| Compound | Symmetry | Case | Theory | Remark | Calculated band gap [eV] | measured |
|---|---|---|---|---|---|---|
| ordered GeS0.5Se0.5 | Pmc21 | - | PBE0@PBE | - | 1.99 | GeS0.5Se0.5 (alloy, Pnma): band gap = 1.28 eV (optical absorption) |
| ilmenite SnMgO3 | - | (11-20) surface, 8.0 Å thick film | r²SCAN+D3(BJ)-ATM | - | 1.97 | SnMgO3 (phase not stated): optical gap = 3.38 eV (film, direct allowed, spray-deposited from 1:1 Mg:Sn solution, annealed at 500 C, Tauc plot) |
| BiSbSTe2 | R3m | ultrathin sheet, number of layers: 2 | MS2 | - | 0.52 | - |
| Sc2YLaO6 | Cm | (010) surface, 6.9 Å thick film | DFT (PBEsol) | - | 2.76 | - |
| Ru5Ni3Ge2Si2 | Pm | - | DFT (PBE) | - | 0.00 | - |
| VHf2CN2 | Imm2 | (010) surface, 4.4 Å thick film | r²SCAN+rVV10 | not the ground state; doubtful | 0.00 | - |
| TiO2 | Pnma | (010) surface, 7.5 Å film | r2SCAN meta-GGA | - | 3.73 | bulk TiO2 (anatase, I41/amd): band gap = 3.23 eV |
| Ge4S2SeTe | Cm | (010) surface, 9.9 Å film | DFT (PBEsol) | - | 0.63 | - |